Computed values

When C7H3F2As (space group P21/m) is calculated with HSEsol, the calculated direct gap E_g,dir is 3.256 eV.
When ScNbO4 (P2/c) is measured, the band gap is 4.8 eV (monoclinic wolframite-type, powder, UV-vis diffuse reflectance). We ran GW (G₀W₀@r²SCAN) on wolframite-type ScNbO4 (space group P2/c) and found that its calculated direct gap E_g,dir is 5.310 eV.
We ran HSE06 on HfSi5N8 (space group I-4) (+2% biaxial strain in the (001) plane) and found that its calculated direct gap E_g,dir is 4.751 eV, its E_strained − E_unstrained is 8.048 meV/atom and its average in-plane stress (tensile positive) is 6.376 GPa.
We ran M11 on InAlPAs (space group P3m1) (+1.5% uniaxial strain along [1-100]) and found that its calculated direct gap E_g,dir is 5.678 eV.
We ran r²SCAN on BaSrAl2F10 (space group C2) and found that its calculated direct gap E_g,dir is 7.764 eV.
When CB4Cl6O (space group R3m) (at 0.5 GPa) is calculated with B1WC, the calculated direct gap E_g,dir is 5.405 eV.
We ran B3PW91 on PbSbSe2I (space group C2/m) and found that its calculated direct gap E_g,dir is 1.917 eV.
We ran GW (G₀W₀@r²SCAN) on C6H8N2 (space group P21/c) (at 1.5 GPa) and found that its calculated direct gap E_g,dir is 5.262 eV.
As measured, unstrained BaCu2S2 (α, Pnma) has a band gap of 2.3 eV. We ran r²SCAN on beta-BaCu2S2 (+5.4% shear strain between [001] and [100]) and found that its calculated direct gap E_g,dir is 0.763 eV.
Experimentally, unstrained MgTa2O6 (P42/mnm) has a band gap of 4.28 eV (absorption edge in optical transmission). We ran r²SCAN on trirutile-type magnesium tantalate (-1.5% uniaxial strain along [110]) and found that its calculated direct gap E_g,dir is 3.502 eV.
We ran HSE06 on SrCaV2O7 (space group C2) (on the lattice of CaCdV2O7) and found that its calculated direct gap E_g,dir is 5.165 eV.
As measured, Mg2SnS4 (orthorhombic, Pnma) has a band gap of 2.05 eV (approximate). We ran GLLB-SC on Mg2SnS4 (space group I-42m) and found that its calculated direct gap E_g,dir is 4.606 eV.
When C8H10N2O6 (space group P1) (at 4.5 GPa) is calculated with DD-RSH-CAM, the calculated direct gap E_g,dir is 6.140 eV.
When CsGaSe2 (space group Immm) (at 8 GPa) is calculated with r²SCAN, the calculated direct gap E_g,dir is 2.490 eV.
We ran M05-2X on La2PbI2 (space group R-3m) (-1% biaxial strain in the (001) plane) and found that its calculated direct gap E_g,dir is 2.997 eV and its median of the optical transition energies is 5.949 eV.
When Rb2WClI2Br3 (space group Fmm2) (+0.5% uniaxial strain along [100]) is calculated with HSE06 (remark: doubtful), the calculated direct gap E_g,dir is 0.290 eV.